Computed values

ordered NaTa$_{0.5}$Nb$_{0.5}$O$_3$ [R3, no. 146], neutral vacancy on the Nb sublattice (VNb), 40-atom host supercell, chemical potentials taken from the elemental phases by RPBE (remark: doubtful: it includes the strain energy of another functional's geometry) → defect formation energy 15.70 eV
CuAu-type LiBi (110), 7.1 Å slab by optB86b-vdW (remark: doubtful) → work function 4.42 eV
ordered AlAs$_{0.75}$P$_{0.25}$ [P$\bar{4}$3m, no. 215] by PET-MAD-S 1.6 (machine-learned potential) → longitudinal wave velocity of the polycrystalline aggregate 6.099 km s⁻¹, isotropic aggregate V$_S$ 3.510 km s⁻¹, θ$_D$ from elastic constants 412.2 K
rock-salt KCl [Fm-3m], (001) surface, 12.5 Å film by r²SCAN (remark: doubtful: it includes the strain energy of another functional's geometry) → surface energy 0.15 J m-2; vs experimental value: surface energy 0.11 J/m² ((001) face, extrapolated to 0 K, cleavage or contact angle)
Cs2LiCl3 [Cmcm] by PBE+D3 (remark: doubtful: it includes the strain energy of another functional's geometry) → heat of formation -2.11 eV/atom
Ga2TeSe [P3m1], sheet, 3 layers by HSE06@PBE → computed bandgap energy 1.35 eV; vs experimental value: GaTe0.5Se0.5 (alloy, monoclinic, C2/m): band gap 1.8 eV (nanostructure, photoluminescence)
Fe3O4 [Fd-3m], Ni substituting for Fe (4-fold site), 1 in 12 by PBEsol (remark: not the ground state) → spin polarization near E$_F$ -90.21 %, total magnetic moment per cell 22 μ_B, largest on-site spin moment 3.374 μ_B
TiNbMn$_2$Fe$_2$ [Cmc2$_1$, no. 36] by PET-OMat-S (machine-learned potential) → incompressibility 160 GPa
ordered W$_{0.5}$Mo$_{0.5}$S$_2$ [P$\bar{6}$m2, no. 187], neutral vacancy on the Mo sublattice (VMo), 24-atom supercell by PBE+D3(BJ) → mean radial displacement of the defect's first coordination shell (positive outward) -0.016 Å, maximum atomic displacement in the host lattice 0.028 Å
TaNbP2 [Cm], (010) surface, 5.0 Å film by r²SCAN (remark: doubtful: it includes the strain energy of another functional's geometry) → surface energy 2.88 J m-2
Zr2CN [R-3m], (10-10) surface, 4.7 Å film by LDA → electronic density of states near the Fermi level (within about 0.2 eV) 0.557 states/eV per atom
K$_4$MgNi$_3$F$_{12}$ [Im$\bar{3}$m, no. 229] by r²SCAN (remark: not the ground state) → net spin moment 0.30 μB per atom
ordered Ge$_{0.5}$Si$_{0.5}$O$_2$ (100) [Cmmm, no. 65], 6.1 Å slab by LDA (remark: doubtful: it includes the strain energy of another functional's geometry) → surface energy 1.36 J m-2
ordered In$_{0.5}$Al$_{0.5}$Sb [Cm, no. 8] by PBE → heat of formation 0.04 eV/atom
PtNi$_5$ (110) [Pmmm, no. 47], 4.2 Å slab by PBE → mean nearest-neighbour (NN) spacing 2.461 Å, vertical distance between the film's topmost and bottommost nuclei 2.206 Å, shortest interatomic distance 2.429 Å
ordered Sn$_{0.5}$Ge$_{0.5}$Se$_{0.25}$S$_{1.75}$, isolated sheet by HSE06@PBE (remark: doubtful) → E$_{vac}$ − E$_{VBM}$ 6.90 eV
monoclinic gallium(III) oxide (100), 17.9 Å slab by PBEsol → E$_{vac}$ − E$_{VBM}$ 7.07 eV
AlB2-type HfB2 [P6/mmm], (11-20) surface, 7.8 Å film by r²SCAN → work function 4.30 eV; vs experimental value: HfB2 (P6/mmm): work function 3.54 eV (extrapolated to 0 K from linear high-temperature dependence)
GeC, sheet by revTPSS → E$_{vac}$ − E$_{VBM}$ 4.88 eV
ordered SnSe$_{0.5}$Te$_{0.5}$ [C2/m, no. 12], isolated sheet, 1-layer-thick film by rev-vdW-DF2 → E$_{vac}$ − E$_{CBM}$ 3.63 eV
HfTiTa2Si8 [Pm], neutral Si vacancy (site 5 of 8), 24-atom cell, from the pure elements by r²SCAN → defect formation energy -0.48 eV
Cd$_3$Se$_2$S (010) [Cmc2$_1$, no. 36], 11.0 Å slab by MACE-MPA-0 (machine-learned potential) → surface energy 0.25 J m-2
SiGe [Pmma], (100) surface, 9.8 Å film, hydrogen-capped by PBE → E$_{vac}$ − E$_{VBM}$ 4.54 eV
rock salt lead(II) selenide [Fm$\bar{3}$m, no. 225], neutral Pb interstitial (Pb$_{i}$), 32-atom supercell by r²SCAN → maximum atomic displacement in the host lattice 0.481 Å
MnBi2Te4, neutral Te vacancy (next to 3 Bi) in a sheet, 28-atom cell by PBEsol → total magnetic moment per cell 20 μ_B, largest on-site spin moment 4.047 μ_B
Td-tungsten diselenide, Se-site Sb (SbSe) (site 4 of 4), 6.25% Sb doping by PBE+D3(BJ) → computed highest occupied to lowest unoccupied eigenvalue gap 0.000 eV
ScSnGeSbSe$_5$ [P3m1, no. 156] by rVV10 → elastic stiffness coefficient c$_{33}$ 66.71 GPa, elastic stiffness coefficient c$_{44}$ 25.05 GPa, maximum zone-centre phonon frequency ω$_{max}$ of the modelled cell 240.8 cm^-1, E$_{mix}$ (ref. ScGe$_2$SbSe$_5$ and ScSn$_2$SbSe$_5$, both P3m1) 2.876 meV atom⁻¹, Poisson's ratio ν$_H$ in the Hill approximation 0.268
HfGe2 [Cmcm], neutral H interstitial, 30-atom cell by r²SCAN → electronic density of states near the Fermi level (within about 0.4 eV) 0.289 states/eV per atom
chlorargyrite (silver(I) chloride), (001) slab, 16.8 Å slab by PBE → surface energy 0.13 J m-2
ordered Sn$_{0.2}$Si$_{0.1}$Ge$_{0.7}$C [C2, no. 5] by GFN1-xTB (tight binding) → hole conductivity effective mass (directional harmonic mean) 0.577 m_0, modulus of rigidity (Hill average) 101.8 GPa, Young's modulus E in the Hill approximation 253.7 GPa, maximum zone-centre phonon frequency ω$_{max}$ of the modelled cell 747.9 cm^-1, E$_{mix}$ (ref. SnSi$_4$C$_5$ and SnGe$_4$C$_5$, both I$\bar{4}$m2) -25.08 meV atom⁻¹, Poisson's ratio ν$_H$ in the Hill approximation 0.245
HfS2 [P63/mmc], sheet, 2 layers by HSE06 → computed bandgap energy 1.43 eV; vs experimental value: bulk HfS2 (P-3m1): band gap 2.06 eV (20 K, transmittance and thermoreflectance)
TaVC [P3m1], (11-20) surface, 6.1 Å film by r²SCAN → work function 3.59 eV